Compound & Space group & Case & Functional & Remark & Result & observed \\
\hline
CoPd$_3$Cu$_2$Sn$_6$ & P$\bar{3}$m1 & - & DFT-LDA & - & density of states within about 0.4 eV of the Fermi level 0.480 states/eV per atom & - \\
TiReS$_2$Se$_2$ & P$\bar{6}$m2 & - & DFT (PBEsol) & doubtful: it includes the strain energy of another functional's geometry & formation energy -0.68 eV per atom & - \\
Zr2InC MAX phase & P63/mmc & +2% biaxial strain in the (0001) plane & PET-MAD-S 1.6 (machine-learned potential) & - & volume 19.0 Å³ per atom & - \\
Na$_2$PtH$_4$ & I4/mmm & -3% equibiaxial strain in (100) & PET-OMAD-S (machine-learned potential) & - & energy relative to the unstrained cell 3.964 meV/atom; mean in-plane stress, positive in tension -1.758 GPa & - \\
HgZnPI & Pmm2 & +1% equibiaxial strain in (001) & mBJ & - & mean electron effective mass 0.24 electron masses & - \\
zinc-blende BP & F-43m & -4.5% biaxial strain in the (111) plane & PET-OMAD-S (machine-learned potential) & - & volume 10.7 Å³ per atom & unstrained BP (F-43m): volume 11.77 Å³/atom (diffraction) \\
WSSe & R3m & - & GW (G0W0 from PBE) & - & calculated band gap 1.15 eV & WSSe (R3m): optical gap 1.77 eV (film, 1 layer, 295 K, micro-photoluminescence peak) \\
AgYO$_2$ & R$\bar{3}$m & in the KYO$_2$ lattice & DFT (PBE) & - & calculated band gap 0.87 eV & - \\
Cs2NaInCl6 & Fm-3m & - & PET-OMAD-S+D3(BJ) (machine-learned potential) & - & volume 27.5 Å³ per atom & - \\
Sc$_2$InN$_3$ & P$\bar{3}$m1 & [0001] axis strained uniaxially by -1% & GW (G0W0 from PBE) & - & calculated smallest direct gap 3.166 eV & - \\
WVAs$_2$Cl$_2$ & P$\bar{6}$m2 & - & PBE+D3(BJ) & - & volume 17.4 Å³ per atom & - \\
ordered Ba$_{0.5}$Ca$_{0.5}$FCl & R$\bar{3}$m & P = 4 GPa & DFT (PBE) & - & hole mass (harmonic mean over directions) 3.362 m_e & - \\
vanadium(III) oxyfluoride (VOF) & Pnma & - & DFT (PBEsol) & doubtful: it includes the strain energy of another functional's geometry & formation energy -2.41 eV per atom & - \\
Hf$_4$Zr$_3$C$_3$N$_4$ & I4mm & - & PET-MAD-S 1.6 (machine-learned potential) & without LO-TO splitting & highest zone-center phonon frequency 582 cm⁻¹ & - \\
Al$_5$BN$_6$ & P3m1 & P = 2.5 GPa & MACE-MPA-0 (machine-learned potential) & - & volume 9.8 Å³ per atom & - \\
LiOsPb$_2$O$_6$ & Fm$\bar{3}$m & - & MACE-MPA-0 (machine-learned potential) & - & shear modulus (Hill average) 25.54 GPa; Young's modulus (Hill average) 68.90 GPa; elastic constant C11 92.14 GPa; elastic constant C12 67.98 GPa; elastic constant C44 41.93 GPa & - \\
orthorhombic BaF2 & Pnma & - & DFT (r2SCAN) & - & static dielectric constant 10.6 & BaF2 (fluorite, Fm-3m): static permittivity 7.33 \\
TiSi2-type titanium digermanide & - & [010] axis strained uniaxially by -0.75% & MACE-MPA-0 (machine-learned potential) & - & energy relative to the unstrained cell 0.701 meV/atom; uniaxial stress, positive in tension -1.872 GPa & - \\
ordered PbGe$_{0.5}$Si$_{2.5}$ & Cm & - & DFT (PBEsol) & - & density 5.352 g/cm³; mean distance to the nearest neighbour 2.459 Å; lattice constant a 8.114 Å; lattice constant b 8.253 Å; lattice constant c 5.815 Å; β of the conventional cell 90.87 ° & - \\
ThSbTe & P4/nmm & - & PET-OMat-S (machine-learned potential) & - & lowest optical phonon at the zone centre (negative if imaginary) 53.88 cm⁻¹ & - \\
Pb$_2$TiSnO$_6$ & P4/mmm & - & mBJ & - & calculated smallest direct gap 2.472 eV & - \\
Sn5GeSi2 & Cm & - & GFN1-xTB (tight binding) & - & shear modulus (Hill average) 19.13 GPa; Young's modulus (Hill average) 51.80 GPa; Poisson's ratio (Hill average) 0.354; Vickers hardness (empirical estimate) 2.889 GPa; longitudinal speed of sound in a polycrystal 4.051 km/s; transverse speed of sound in a polycrystal 1.928 km/s & - \\
CoWP & Pnma & - & DFT (PBE) & - & volume 12.2 Å³ per atom & - \\
BiSbTe$_3$ & - & isolated sheet, ε$_{biax}$ = +1% in plane & DFT (PBEsol) & - & mean distance to the nearest neighbour 3.048 Å; height between the outermost atoms 7.354 Å; shortest distance from Sb to its first shell of neighbours 2.999 Å; longest distance from Sb to its first shell of neighbours 3.155 Å & - \\